{"compound": "NiGa", "space_group": "P6/mmm", "method": "r²SCAN", "V/N [A^3/atom]": 14, "lab value": "NiGa (Pm-3m): volume 12.02 Å³/atom (diffraction)"}
{"compound": "Sn12Ge5", "space_group": "Fd-3m", "system": "spin polarization neglected", "method": "r²SCAN", "V/N [A^3/atom]": 36}